Calculated properties

compound & space group & system & experimental value & theory & remark & result \\
\hline
chalcopyrite magnesium germanium arsenide & - & (102)-oriented surface & - & r2SCAN & - & surface energy γ 0.69 J/m^2 \\
Ca$_{3}$Cu$_{4}$Sn$_{4}$ & No. 71 & (110)-oriented surface & - & r2SCAN & - & work function 3.25 eV \\
LaBiO$_{3}$ & No. 15 & - & - & r2SCAN+rVV10 & - & shear modulus of elasticity 16 GPa; elastic modulus 44 GPa \\
UIrGa$_{5}$ & No. 123 & - & - & r2SCAN & - & ρ 10.23 g/cc; decomposition energy (negative if stable) -65 meV per atom; cohesive energy (E$_{coh}$) 4.36 eV/atom; density of states at the Fermi level 0.18 per eV per atom \\
Pr2MgIr2 & Immm & - & - & r2SCAN & - & ρ 10.11 g/cc; decomposition energy (negative if stable) 0 meV per atom; density of states at the Fermi level 0.64 per eV per atom \\
ScPd$_{5}$Sb & No. 123 & (113)-oriented surface & - & r2SCAN & - & surface energy γ 1.39 J/m^2 \\
copper zinc silicon sulfide & No. 31 & - & band gap = 2.94 eV (orthorhombic, wurtzite-derived) & HSE06 & - & computed band gap 2.67 eV \\
Pb$_{2}$CdBr$_{6}$ & No. 147 & - & - & r2SCAN+rVV10 & - & ρ 5.94 g/cc; decomposition energy (negative if stable) 28 meV per atom; cohesive energy (E$_{coh}$) 2.85 eV/atom \\
PbSn3O5 & P21 & - & - & r2SCAN & - & atomic volume 16.7 Å³ per atom \\
ordered In$_{0.75}$Ga$_{0.25}$P & No. 121 & - & - & r2SCAN+rVV10 & - & atomic volume 24.0 Å³ per atom \\
Tl$_{2}$Mn$_{3}$F$_{8}$ & No. 12 & (100)-oriented surface & - & r2SCAN+U+rVV10 & - & EA (semi-local DFT) 1.70 eV; ionization potential (semilocal DFT) 4.74 eV \\
Ta$_{2}$W$_{3}$ & No. 139 & - & - & r2SCAN & - & net spin moment 0.00 Bohr magnetons per atom \\
rubidium tetraperoxotantalate & No. 121 & (213)-oriented surface & - & r2SCAN & may be polar & surface energy γ 0.41 J/m^2 \\
silver metasilicate & No. 19 & - & - & the study of doping limits (r2SCAN, against HSE06's band edges) & - & E$_{C}$ − E$_{F}$ at the n-type doping limit 0.26 eV; p-type doping limit relative to the valence band maximum -0.35 eV; min(n-type doping limit below CBM, p-type doping limit above VBM) -0.35 eV \\
hexagonal perovskite Ba$_{5}$Ta$_{4}$O$_{15}$ & - & - & - & r2SCAN & - & ρ 7.93 g/cc; decomposition energy (negative if stable) -41 meV per atom; cohesive energy (E$_{coh}$) 6.81 eV/atom \\
Bi$_{2}$GeO$_{5}$ & No. 36 & - & - & r2SCAN+rVV10 & - & ρ 8.24 g/cc; decomposition energy (negative if stable) -2 meV per atom; cohesive energy (E$_{coh}$) 4.48 eV/atom \\
ZnTi5N6 & C2/m & (10-1) surface & - & r2SCAN & - & work function 2.83 eV \\
La$_{6}$Rh$_{3}$Au & No. 11 & (10$\bar{3}$)-oriented surface & - & r2SCAN & perhaps lowered by a distortion & surface energy γ 0.69 J/m^2 \\
Ni3Ga7 & Im-3m & compare: structure & - & RPBE against the same structure relaxed again & - & RPBE energy relative to the lower-energy structure reported for its trial -3 meV per atom \\
ordered Sr$_{0.5}$Ca$_{0.5}$O$_{2}$ & No. 12 & - & - & HSE06 & - & computed band gap 4.50 eV \\
ordered CdTe$_{0.2}$Se$_{0.8}$ & No. 160 & - & CdTe0.2Se0.8 (alloy, P63mc): band gap = 1.56 eV (film, optical absorption) & HSE06 & - & computed minimum direct energy gap 0.81 eV; computed band gap in the presence of spin-orbit coupling 0.52 eV \\
HfNb$_{5}$C$_{4}$ & No. 12 & neutral carbon vacancy (VC), under carbon-rich conditions & - & r2SCAN & - & E$_{form}$ 1.81 eV \\
2H-molybdenum disulfide & - & helium at the molybdenum position (HeMo) & - & the study of a defect in HSE06 (with r2SCAN+rVV10's lattice and size correction) & - & HSE06 defect acceptor level above the VBM 0.19 eV; deepest defect level from the nearest band edge (HSE06) 0.60 eV \\
CaSi$_{2}$B$_{2}$O$_{8}$ & No. 2 & - & - & r2SCAN & - & E$_{f}$ -2.82 eV/atom \\